| formula | space group | system | theory | remark | result | measured |
|---|---|---|---|---|---|---|
| Ga5AlP4As2 | P3m1 | +1% uniaxial strain along [11-20] | GFN1-xTB (tight binding) | without LO-TO splitting | highest zone-center phonon frequency 384 cm-1 | - |
| Al3BP4 | No. 160 | - | PBE0 | - | calculated band gap 2.57 eV | - |
| Cd3PbTe4 | No. 25 | - | r²SCAN+rVV10 | - | volume 37.5 Å³/atom | - |
| HfIr3 | Pm-3m | - | PET-OMAD-S (machine-learned potential) | - | volume 15.1 Å³/atom | volume 15.23 Å³/atom (diffraction) |
| NiSi | No. 59 | - | PBEsol | without LO-TO splitting | highest zone-center phonon frequency 416 cm-1 | NiSi (Pnma): highest zone-centre phonon 398 cm⁻¹ (film, Raman scattering at room temperature) |
| Sr2AgCd | No. 38 | - | PBEsol | - | transverse speed of sound in a polycrystal 1.562 km/s; elastic Debye temperature 163.5 K | - |
| CdZn2S3 | No. 119 | - | HSE06 | - | calculated band gap 2.78 eV | - |
| LiMg2NTe | No. 123 | - | r²SCAN | - | hole mass (harmonic mean over directions) 0.407 m_e | - |
| Zn3Ru | No. 194 | - | PBEsol | without LO-TO splitting | highest zone-center phonon frequency 249 cm-1 | - |
| Y2Ag3 | No. 139 | on the lattice of Sc2Ag3 | PBEsol | - | resistivity times mean free path, ρλ (along c) 13.43 10⁻¹⁶ Ω m² | - |
| Ag2TeI4 | No. 87 | +1.6% biaxial strain in the (100) plane, other dimensions held | r²SCAN | - | lowest optical phonon at the zone centre (negative if imaginary) 31.39 cm⁻¹ | - |
| HgZn3SeTe3 | R3m | at 2 GPa | r²SCAN | - | volume 27.6 Å³/atom | - |
| 3R-NbS2 | No. 160 | +1.5% shear strain between [11-20] and [0001] | HSE06+D3(BJ) | without LO-TO splitting | highest zone-center phonon frequency 411 cm-1 | unstrained NbS2 (3-layer polytype, R3m): highest zone-centre phonon 450 cm⁻¹ (Raman spectroscopy) |
| BeZnHg4Se4Te2 | Cm | at 4 GPa | r²SCAN | - | calculated band gap 0.16 eV | - |
| Pb2ZrTiO6 | No. 8 | -4.5% biaxial strain in the (010) plane | PBEsol | - | energy relative to the unstrained cell 43.20 meV/atom; mean in-plane stress, positive in tension -12.10 GPa | - |
| C54 TiGe2 | Fddd | +0.5% biaxial strain in the (001) plane | PBEsol+DMFT | - | largest lasting moment of a d shell in the paramagnet 0.087 μB; largest instantaneous moment of a d shell 1.638 μB; mass enhancement of the quasiparticles 1.115 | - |
| CaIr2SiGe | No. 107 | +2% biaxial strain in the (100) plane | r²SCAN | - | volume 17.7 Å³/atom | - |
| Ta2TiGeSi5 | No. 5 | - | PET-OMat-S (machine-learned potential) | - | shear modulus (Hill average) 114.4 GPa; Young's modulus (Hill average) 277.8 GPa; Poisson's ratio (Hill average) 0.214; longitudinal speed of sound in a polycrystal 6.369 km/s; transverse speed of sound in a polycrystal 3.842 km/s; elastic Debye temperature 514.8 K | - |
| BaCaPBr | No. 160 | - | PBEsol | without LO-TO splitting | highest zone-center phonon frequency 243 cm-1 | - |
| MoCu | No. 38 | - | r²SCAN-L | doubtful: it includes the strain energy of another functional's geometry | formation energy 0.29 eV/atom | - |
| Li2SrOsO6 | No. 225 | - | PBEsol | - | density 4.273 g/cm³; mean distance to the nearest neighbour 2.133 Å; lattice constant a 8.447 Å; mean distance from the Li site to its 12 nearest neighbours 2.998 Å | - |
| Rb3Ag2I5 | No. 71 | - | PBEsol | - | mean electronic relative permittivity 4.152; long-wavelength refractive index (mean over directions) 2.038 | - |
| CuO | No. 160 | - | PBEsol | - | density of states within about 0.2 eV of the Fermi level 1.157 states/eV per atom | - |
| Ta4NbN5 | No. 187 | - | HSE06 | - | density of states within about 0.2 eV of the Fermi level 0.023 states/eV per atom | - |
| BaMgPt2O6 | No. 38 | - | r²SCAN | - | hole mass (harmonic mean over directions) 2.099 m_e | - |
| CaGa3 | No. 221 | - | MS1 | - | density of states within about 0.2 eV of the Fermi level 0.411 states/eV per atom; mean Fermi velocity 10.23 10⁵ m/s | - |
| Cu2CdGeS2Se2 | No. 42 | - | PBEsol | - | calculated smallest direct gap 0.157 eV | - |
| HgZn3TeSe3 | No. 6 | - | HSE06 | - | calculated band gap 1.31 eV | - |
| Rb2SeBr4I2 | No. 12 | - | MACE-MPA-0 (machine-learned potential) | - | formation energy -1.01 eV/atom | - |
| NbAl | No. 194 | - | PBEsol | - | density of states within about 0.2 eV of the Fermi level 0.670 states/eV per atom; mean Fermi velocity 4.808 10⁵ m/s; Drude plasma energy (mean over directions) 5.331 eV; Drude plasma energy (in the basal plane) 5.846 eV; Drude plasma energy (along c) 4.113 eV; resistivity times mean free path, ρλ (mean over directions) 10.00 10⁻¹⁶ Ω m² | - |
| ZnAl2Se2S2 | P2 | - | PBEsol | - | shear modulus (Hill average) 29.11 GPa; Young's modulus (Hill average) 73.63 GPa; highest zone-centre vibration of the computed cell 447.7 cm⁻¹; energy of mixing from ZnAl2Se4 and ZnAl2S4 in the P-42m structure 5.210 meV/atom; Poisson's ratio (Hill average) 0.265; longitudinal speed of sound in a polycrystal 4.943 km/s | - |
| Zr2VC3 | No. 71 | - | LDA | doubtful: it includes the strain energy of another functional's geometry | formation energy -0.65 eV/atom | - |